First-principles data

HfNbB$_3$ (Cmcm)
functional: DFT-r2SCAN
ΔH$_f$: -1.0 eV atom⁻¹

Ba$_7$O$_2$(O$_2$)$_5$ (I4mm)
functional: evGW0
calculated electronic band gap: 3.2 eV

Gd$_4$BiO$_4$Br (Pmmn)
functional: r²SCAN+rVV10
ρ: 8.29 g cm⁻³
decomposition energy (negative if stable): 22 meV per atom
cohesive energy per atom: 6.34 eV atom⁻¹
electronic density of states at the Fermi level N(E$_F$): 0.12 per eV per atom

K2SrSn4 (Cmcm)
functional: DFT-r2SCAN
ΔH$_f$: -0.3 eV atom⁻¹

ordered W$_{0.5}$Mo$_{0.5}$Cl$_3$ (C2)
functional: r²SCAN+U+rVV10
atomic volume: 24 Å³ per atom

calcium (Ca) (Im$\bar{3}$m)
functional: DFT-r2SCAN
magnetization M: 0.0 Bohr magnetons per atom

CeYAl$_2$O$_6$ (Pmc2$_1$)
functional: DFT-PBE
ΔH$_f$: -3.2 eV atom⁻¹

cesium lead triiodide (CsPbI$_3$) (Cmcm)
functional: r²SCAN+rVV10
ΔH$_f$: -1.2 eV atom⁻¹
measured: CsPbI3 (Pnma): formation enthalpy = -1.117 eV/atom (solution calorimetry in DMSO)